Simulation summary

Task: estimate the PBEsol result for Cu2O (red copper oxide) (P4_32_12).
Answer: mean atomic volume 12 Å³/atom
Experimentally, Cu2O (Pn-3m) has a volume of 12.96 Å³/atom (diffraction).